At the r²SCAN level, Sc2Ru4SnTe in P4/mmm shows a volume per atom of 16.0 Å³ per atom.
According to r²SCAN, Nb7TaLi8O24 in R3 has a volume per atom of 10.6 Å³ per atom.
At the r²SCAN level, Na4B3C21 in Amm2 shows a volume per atom of 10.7 Å³ per atom.
At the r²SCAN level, Pt2CuB in Pnma shows a volume per atom of 12.5 Å³ per atom.
At the r2SCAN+rVV10 level, smithsonite (ZnCO3) in R-3c shows a volume per atom of 9.2 Å³ per atom. In the lab, it shows a volume of 9.39 Å³/atom (diffraction).
According to r²SCAN, Zr8Ge8Sb3AsTe4 in Pm has a volume per atom of 21.2 Å³ per atom.
At the r²SCAN level, SrMnO3 in Pm-3m shows a volume per atom of 10.9 Å³ per atom. Measurements on SrMnO3 (P63/mmc) find a volume of 11.64 Å³/atom (diffraction).
At the r²SCAN level, Ni6GeB2 in Immm shows a volume per atom of 9.7 Å³ per atom.
According to r²SCAN, Ti3Sc2N6 in C2/m has a volume per atom of 11.0 Å³ per atom.
At the r²SCAN level, Al4Co2Mn in R-3m shows a volume per atom of 13.2 Å³ per atom.
At the r2SCAN+rVV10 level, Ba2Ru3Ge3 in P63/mcm shows a volume per atom of 26.3 Å³ per atom.
At the r²SCAN level, PbHfO3 in R3c shows a volume per atom of 14.2 Å³ per atom. In the lab, PbHfO3 (Pbam) shows a volume of 14.12 Å³/atom (diffraction).
At the r2SCAN+rVV10 level, CsHf2Te3Se in P21/m shows a volume per atom of 35.5 Å³ per atom.
At the GGA-PBEsol level, VTi2Si2 in P4/mbm shows a volume per atom of 14.2 Å³ per atom.
At the r2SCAN+rVV10 level, Ga2Cu9IrNi4 in Cmmm shows a volume per atom of 11.5 Å³ per atom.
At the r²SCAN level, GaNi4Si7 in Cm shows a volume per atom of 12.8 Å³ per atom.
According to HSE, La2O2(SO4) in C2/c has a volume per atom of 13.8 Å³ per atom.
At the r2SCAN+D4 level, CuAl2O4H in Pmn21 shows a volume per atom of 8.8 Å³ per atom.
At the r²SCAN level, Th2CeC6 in C2/c shows a volume per atom of 15.5 Å³ per atom.
At the r2SCAN+rVV10 level, In3SbTe4 in R-3m shows a volume per atom of 30.5 Å³ per atom.
According to HSE, TaHfO3N in P21 has a volume per atom of 11.1 Å³ per atom.
At the r²SCAN level, VHgAgO4 in Imma shows a volume per atom of 14.4 Å³ per atom. As measured, VHgAgO4 (C2) has a volume of 14.04 Å³/atom (293 K, diffraction).
At the r2SCANh level, NbTaHf22O24N16 in Pm shows a volume per atom of 13.8 Å³ per atom.
According to r2SCAN+U, NiS2O7 in P21 has a volume per atom of 12.9 Å³ per atom.
At the r²SCAN level, BeMg6B14O26F4 in F23 shows a volume per atom of 8.8 Å³ per atom.
At the HSE level, InLaN2 in Pmc21 shows a volume per atom of 18.4 Å³ per atom.
According to r2SCAN+rVV10, Eu2CBi in Cc has a volume per atom of 26.7 Å³ per atom.
At the r²SCAN level, Mg4Li3NaSb4O16 in I-42d shows a volume per atom of 11.5 Å³ per atom.
According to r2SCAN+D4, ThTe2 in Pnma has a volume per atom of 31.6 Å³ per atom.
At the HSEsol level, LiSr2SiH in P63/mmc shows a volume per atom of 22.6 Å³ per atom.
According to r²SCAN, RuIr2Zn9 in R-3m has a volume per atom of 13.6 Å³ per atom.
According to r2SCAN+rVV10, Sc30MnGdTe16S32 in Pmm2 has a volume per atom of 24.9 Å³ per atom.